Calculated properties

| Formula | Symmetry | Case | Theory | Remark | Result | measured |
|---|---|---|---|---|---|---|
| trigonal ordered CuIn₀.₅Ga₀.₅O₂(101̄0) surface | P3̄m1 | 13.6 Å slab | revPBE+D3(BJ) | - | electron affinity 4.4 eV | - |
| trigonal YInN₂ | P3̄m1 | - | LAK | - | calculated widest gap near the Fermi level 1.459 eV; calculated gap between filled and empty levels 1.459 eV | - |
| tetragonal CaCo₂P₂ | I4/mmm | - | revPBE | - | density of states within about 0.2 eV of the Fermi level 0.530 states/eV per atom; spin polarisation near the Fermi level 25.72 %; largest spin moment on one atom 0.575 μB | ordered moment 0.32 μB (collapsed tetragonal, powder, for Co, neutron diffraction) |
| cubic HfSiO₄ | F4̄3m | point defect Bi_Hf, substituted fraction x = 1/4 | PBEsol | - | calculated widest gap near the Fermi level 3.925 eV; calculated gap between filled and empty levels 0.406 eV | undoped HfSiO4 (amorphous): band gap 6.0 eV |
| zinc-blende CdS(110) surface | F4̄3m | 12.6 Å slab | vdW-DF-cx | doubtful: it includes the strain energy of another functional's geometry | surface energy 0.5 J/m² | - |
| trigonal CdSnSb₂(112̄0) surface | P3m1 | 6.9 Å slab | optB88-vdW | - | calculated band gap 0.0 eV | - |
| D019 MoRh3 | P63/mmc | (0001) surface, 4.4 Å film | PBE | - | work function 5.0 eV | - |
| Hf2CSn MAX phase | P63/mmc | - | PW91 | doubtful | density of states within about 0.4 eV of the Fermi level 0.363 states/eV per atom | - |
| willemite-II Si3N4 | I-43d | Sb substituting for Si, 1 in 12 | PBEsol | - | lattice constant a 6.564 Å; mean distance from the doped site to its 4 nearest neighbours 2.083 Å; change in volume per atom 5.041 % | - |
| LaTaO4 | Cmc21 | - | PBE | - | volume 14 Å³ per atom | volume 13.70 Å³/atom (diffraction) |
| rhombohedral Ag₃AuS₂(0001) surface | R32 | 11.0 Å slab | LAK | doubtful: it includes the strain energy of another functional's geometry | surface energy 0.6 J/m² | - |
| monoclinic ordered BaSe₁.₅S₀.₅ | Pc | - | WC | doubtful | hole mass (harmonic mean over directions) 1.298 m_e | - |
| orthorhombic VCo₂NiSi₂(100) surface | Pmn2₁ | 3.6 Å slab | PBE | - | mean distance to the nearest neighbour 2.214 Å; distance between the film's outermost nuclei 2.700 Å; shortest distance between two atoms 2.104 Å | - |
| wurtzite CdTe(101̄0) surface | - | 4.0 Å slab | HSE06@PBE | - | ionization potential 5.8 eV | CdTe (F-43m): ionisation energy 5.8 eV |
| monoclinic In₂GaSb₃ | Pm | point defect Te_Sb (site 2 of 6), substituted fraction x = 1/12 | r²SCAN | doubtful | substitution energy 0.0 eV | - |
| Si5C | I-4m2 | B substituting for C, 1 in 5 | MACE-MPA-0 (machine-learned potential) | doubtful: it relaxed to a cell whose proportions differ from the given one's by over 8% | substitution energy -0.6 eV | - |